| Formula | Space group | System | Functional | Remark | Result | observed |
|---|---|---|---|---|---|---|
| orthorhombic Sn2HfGeO8 | Pmmm | - | MACE-MPA-0 (machine-learned potential) | - | min. optical phonon freq. at Γ (imag. as negative) 70.99 cm-1 | - |
| rhombohedral Mn3ZnMgLiO8 | R3m | -1.5% (0001) biaxial strain | SevenNet-l3i5 (machine-learned potential) | - | strain-induced change in total energy 3.826 meV per atom; avg. in-plane stress (+ = tension) -3.850 GPa | - |
| rhombohedral SnSi3 | R-3m | - | r2SCAN | doubtful: the gap is so narrow that the bands may be crossed or inverted | computed Eg^dir 0.050 eV | - |
| monoclinic NiCo2Fe3 | P2/m | +2% biaxial strain in (100), no Poisson relaxation | PBE | doubtful | strain-induced change in total energy 11.12 meV per atom | - |
| cubic BaSrTi2O6 (BST50) | Fm-3m | +3% (001) biaxial strain | PBE | - | strain-induced change in total energy 20.61 meV per atom; avg. in-plane stress (+ = tension) 8.483 GPa | - |
| SrSe | Fm-3m | +1.2% shear strain between [001] and [110] | PBEsol | - | harmonic mean of the directional hole effective masses 0.394 m₀ | - |
| Ti2MoIrSi4 | Pm | - | PET-MAD-S 1.6 (machine-learned potential) | - | bulk modulus B0 166 GPa | - |
| W2S3Se | - | isolated sheet | HSE06 | - | computed Eg^dir 2.374 eV | - |
| Sc2O2Se | I4/mmm | at 5 GPa | PBEsol | - | average volume per atom 14 Å³ per atom | - |
| tetragonal Ir2GdKSe6 | P4/mmm | using the KGdIr2S6 cell parameters | PBE | - | avg. NN distance rNN 2.518 Å; mean distance d_avg of the 2 nearest atoms from the Se site 2.422 Å | - |
| MoSe2 (molybdenum diselenide) | - | isolated sheet, both in-plane lattice constants changed by -2% | LDA | without LO-TO splitting | highest phonon wavenumber at q = 0 (without LO–TO splitting) 365 cm-1 | - |
| trigonal SiSe2 (silicon diselenide) | P3_121 | +1% (0001) biaxial strain | PBEsol | without LO-TO splitting | highest phonon wavenumber at q = 0 (without LO–TO splitting) 428 cm-1 | unstrained SiSe2 (bulk chain structure of edge-sharing tetrahedra, Ibam): highest zone-centre phonon = 515 cm⁻¹ (Raman) |
| Ru5Ir | P-6m2 | +1.6% uniaxial strain along [1-100] | LDA | - | average volume per atom 13 Å³ per atom | - |
| monoclinic TiSiO4 (titanium orthosilicate) | P2 | +3% [001] uniaxial strain, lateral dimensions fixed | PBEsol | - | computed Eg^dir 3.957 eV | - |
| orthorhombic PtTiSi | Pnma | using the ZrPtSi cell parameters | PBE | doubtful: differences from other cells or methods may come from unequal k-meshes, smearings or other settings | min. optical phonon freq. at Γ (imag. as negative) 56.39 cm-1 | - |
| monoclinic FeBi2VO6 | C2/c | - | r2SCAN | - | maximum site-projected spin moment 3.640 μB | - |